At the PBE+U level, Ba2NiO3F [P4/nmm] shows a unit cell dimension a of 3.957 angstrom and a lattice constant c of 14.23 angstrom.
According to PBE+D3(BJ), GaIn3SSe3 [No. 156] ((0001)-plane biaxial strain: +1.5%) has a unit cell dimension a of 3.977 angstrom, a lattice constant c of 16.24 angstrom, a ρ of 5.099 g/cc, an average nearest-neighbor distance ⟨d_NN⟩ of 2.597 angstrom, a shortest S–X distance (X in the first shell) of 2.554 angstrom and a d_max from S to its first coordination shell of 2.554 angstrom.
At the DFT (PBEsol) level, Ge4SSeTe2 [No. 6] ((010)-plane biaxial strain: -1%) shows a unit cell dimension a of 4.109 angstrom, a cell parameter along the b axis of 4.023 angstrom, a lattice constant c of 11.34 angstrom, a ρ of 5.822 g/cc, an average nearest-neighbor distance ⟨d_NN⟩ of 2.656 angstrom and a shortest Se–X distance (X in the first shell) of 2.633 angstrom.
According to DFT (PBE), CO4Ti [No. 166] (under an applied pressure of 8 GPa) has a unit cell dimension a of 4.764 angstrom, a lattice constant c of 27.81 angstrom, a ρ of 2.258 g/cc, an average nearest-neighbor distance ⟨d_NN⟩ of 1.525 angstrom and a mean bond length between the Ti site and its 4 nearest neighbours of 1.753 angstrom.
At the DFT (PBE) level, intermetallic Ni5Zn4Ga [No. 83] (uniaxial strain ∥ [001]: -1.2%) shows a unit cell dimension a of 6.657 angstrom, a lattice constant c of 2.744 angstrom, a ρ of 8.532 g/cc, an average nearest-neighbor distance ⟨d_NN⟩ of 2.493 angstrom, a shortest Ni–X distance (X in the first shell) of 2.477 angstrom and a d_max from Ni to its first coordination shell of 3.065 angstrom.
According to DFT (PBE), the strontium nickel germanide SrNi2Ge2 [No. 139] (uniaxial strain ∥ [001]: +3%) has a unit cell dimension a of 4.166 angstrom, a lattice constant c of 10.66 angstrom, a ρ of 6.290 g/cc, an average nearest-neighbor distance ⟨d_NN⟩ of 2.566 angstrom, a shortest Sr–X distance (X in the first shell) of 3.312 angstrom and a d_max from Sr to its first coordination shell of 3.814 angstrom. In the lab, unstrained SrNi2Ge2 (I4/mmm) shows a = 4.17, c = 10.25 Å.
At the DFT (PBE) level, C2Ge2PbSi3 [No. 6] (uniaxial strain ∥ [001]: -1%) shows a unit cell dimension a of 6.257 angstrom, a cell parameter along the b axis of 3.215 angstrom, a lattice constant c of 14.09 angstrom, a ρ of 5.493 g/cc, an average nearest-neighbor distance ⟨d_NN⟩ of 2.130 angstrom and a shortest Si–X distance (X in the first shell) of 1.846 angstrom.
At the DFT (PBE) level, intermetallic Ho2NiIn3 [No. 194] shows a unit cell dimension a of 5.915 angstrom and a lattice constant c of 8.870 angstrom.
According to DFT (PBE), the gallium niobium oxide GaNbO4 [No. 65] ((001)-plane biaxial strain: +1%) has a unit cell dimension a of 6.612 angstrom, a cell parameter along the b axis of 6.868 angstrom, a lattice constant c of 3.024 angstrom, a ρ of 5.481 g/cc, an average nearest-neighbor distance ⟨d_NN⟩ of 1.996 angstrom and a shortest O–X distance (X in the first shell) of 1.994 angstrom.
According to PBE+U, CEuPPt2 [No. 63] has a unit cell dimension a of 4.117 angstrom, a cell parameter along the b axis of 11.59 angstrom and a lattice constant c of 7.121 angstrom.
According to r2SCAN meta-GGA, BrCl2CsSn perovskite [No. 123] ((001)-plane biaxial strain: +2%) has a unit cell dimension a of 5.680 angstrom, a lattice constant c of 5.824 angstrom, a ρ of 3.556 g/cc, an average nearest-neighbor distance ⟨d_NN⟩ of 3.090 angstrom, a shortest Br–X distance (X in the first shell) of 2.912 angstrom and a d_max from Br to its first coordination shell of 2.912 angstrom.
At the DFT (PBE) level, the zirconium titanium platinum silicide ZrTi2PtSi4 [No. 6] shows a unit cell dimension a of 5.275 angstrom, a cell parameter along the b axis of 3.740 angstrom, a lattice constant c of 6.389 angstrom, a ρ of 6.567 g/cc, an average nearest-neighbor distance ⟨d_NN⟩ of 2.578 angstrom and an angle β between the conventional lattice vectors a and c of 97.40 deg.